DFT results

In experiments on Zn2MgO3 (alloy, P63mc), the band gap is 3.99 eV (film, optical transmission). With r2SCAN meta-GGA, we obtain for Zn₂MgO₃ in P3m1 a computed smallest direct gap of 1.681 eV.
Calculations on TiGe₂O₆ in C2 (+2.25% biaxial (001) strain at constant perpendicular cell length) with PBE0 yield a computed smallest direct gap of 6.797 eV.
In the lab, unstrained BaO (NaCl type, Fm-3m) shows a smallest direct gap of 3.98 eV (single crystal, 2 K, direct gap at X point). Calculations on NiAs-type BaO (uniaxial strain ε = -1.6% along [11̄00]) with DFT (PBEsol) yield a computed smallest direct gap of 2.425 eV.
Calculations on Cs2SnGeCl6 in Pm with PBE0@PBE yield a computed smallest direct gap of 5.197 eV.
In the lab, InN (F-43m) shows a band gap of 0.61 eV (zincblende, direct). Calculations on cubic InN with HSE06 hybrid DFT yield a computed smallest direct gap of 0.225 eV.
With r2SCAN meta-GGA, we obtain for SnGe₅N₈ in Pm (ε_biax = -1.2% in the (001) plane) a computed smallest direct gap of 2.083 eV.
Calculations on ZrHfS₂Se₂ in Cm (uniaxial strain ε = +1.5% along [001]) with GW (G0W0 from PBE) yield a computed smallest direct gap of 1.209 eV.
Calculations on α-PbCsBr₃ with GW (G0W0 from LDA) yield a computed smallest direct gap of 2.521 eV.
Calculations on GeSiO₄ in Cc (ε_biax = -0.8% in the (001) plane) with DFT (PBE) yield a computed smallest direct gap of 4.349 eV.
Experiment gives SiO2 (P42/mnm) an optical gap of 8.75 eV (single crystal, 290 K, optical absorption threshold). With PBE0, we obtain for quartz (SiO₂) in P3₂21 a computed smallest direct gap of 8.707 eV.
With DFT (PBEsol), we obtain for cubic perovskite AlYO₃ in Pm3̄m a computed smallest direct gap of 3.395 eV.
In the lab, Na3Sb (P63/mmc) shows a band gap of 1.1 eV (α). With HSE06@PBE, we obtain for hexagonal Na₃Sb in P6₃/mmc a computed smallest direct gap of 1.009 eV.
In experiments on SnZnO3 (R3c), the band gap is 3.4 eV. Calculations on SnZnO₃ in R3c with PBE0@PBE yield a computed smallest direct gap of 3.498 eV.
Calculations on SiGe in R3̄m with DFT-LDA yield a computed smallest direct gap of 0.906 eV.
With r2SCAN meta-GGA, we obtain for Cd2Hg2Se3Te in Pm (remark: doubtful: the gap is so narrow that the bands may be crossed or inverted) a computed smallest direct gap of 0.062 eV.
With HSE06 hybrid DFT, we obtain for GaInSeS in P3m1 (at p = 3 GPa) a computed smallest direct gap of 1.605 eV.
When unstrained SiC (cubic, F-43m) is measured, the smallest direct gap is 6.0 eV (300 K). Calculations on 3C-SiC (+1.2% [001]/[110] shear strain) with r2SCAN meta-GGA yield a computed smallest direct gap of 4.966 eV.
Calculations on AlGaN₂ in R3m with HSE06 hybrid DFT yield a computed smallest direct gap of 3.818 eV.
Calculations on a nanosheet of HfNI (+2% in-plane biaxial strain) with HSEsol yield a computed smallest direct gap of 2.961 eV.
With DFT (PBE), we obtain for AsNbO₄ in Cmmm a computed smallest direct gap of 0.587 eV.
With DFT (PBEsol), we obtain for tetragonal NbKO₃ a computed smallest direct gap of 2.432 eV.
In experiments on BN (hexagonal (layered), P63/mmc), the smallest direct gap is 6.42 eV (film, 300 K, photocurrent excitation spectroscopy). Calculations on w-BN in P63mc (+0.75% biaxial strain in the (0001) plane) with GFN1-xTB (tight binding) yield a computed smallest direct gap of 9.477 eV.
Calculations on NbBiPb₂O₆ in Pmm2 with DFT (PBEsol) yield a computed smallest direct gap of 1.615 eV.
Experiment gives TaYO4 (C2/c) at ambient pressure an optical gap of 5.0 eV (single crystal, absorption edge from Tauc plots of polarized transmittance). With DFT (PBEsol), we obtain for TaYO₄ in Cmc2₁ (at p = 10 GPa) a computed smallest direct gap of 3.637 eV.